compound & symmetry & case & method & calculated VBM–CBM gap [eV] & experiment \\
\hline
BN & Fmm2 & at a pressure of 2 GPa & GW (G0W0 from HSE06) & 5.12 & BN (hexagonal, P63/mmc) at ambient pressure: band gap = 6.4 eV (approximate) \\
Ga$_{2}$Al$_{2}$As$_{3}$Bi & Cmm2 & - & r2SCANh & 0.86 & - \\
ordered Cd$_{0.375}$Zn$_{0.625}$O & P3m1 & same cell size and shape as Mg$_{3}$Zn$_{5}$O$_{8}$ & SOGGA & 0.00 & - \\
Ba$_{2}$AgCuS$_{4}$ & P4/mmm & - & HSE & 0.00 & - \\
BaZnOS & P6$_{3}$mc & - & evGW0@r2SCAN & 3.99 & BaZnOS (Cmcm): optical gap = 3.9 eV (give or take 0.3, at an unstated temperature, by diffuse-reflectance spectroscopy) \\
Li$_{2}$SrSiO$_{4}$ & I$\bar{4}$2m & - & HSE & 6.95 & - \\
Cu$_{3}$AgCl$_{4}$ & I$\bar{4}$2m & biaxially strained by -0.8% in the (001) plane & HSEsol & 2.10 & - \\
MgTl$_{2}$SiSe$_{4}$ & I$\bar{4}$2m & +2% (001) biaxial strain, out-of-plane dimension fixed & CAM-B3LYP & 3.55 & - \\
Sr2CdO2ClBr & I4mm & - & r²SCAN & 1.58 & - \\
HfNbN2 & P-3m1 & - & HSE & 0.00 & - \\
BeZnS$_{2}$ & P$\bar{4}$m2 & biaxially strained by +3% in the (001) plane & PBE0 & 4.85 & - \\
Pt$_{3}$Cd & Pm$\bar{3}$m & same cell size and shape as Pt$_{3}$In & LDA (VWN)+SOC & 0.00 & - \\
ordered Ge$_{0.6}$Si$_{0.4}$ & I4$_{1}$/amd & - & r²SCAN & 0.61 & Ge0.6Si0.4 (alloy, amorphous): optical gap = 1.41 eV (film, hydrogenated alloy) \\
YNaSSe & Cmmm & - & r2SCAN+SOC & 2.05 & - \\
InGa3P4 & Amm2 & - & DFT-LDA & 0.81 & - \\
Co$_{2}$Fe$_{3}$ & C2/m & - & HSE & 0.00 & - \\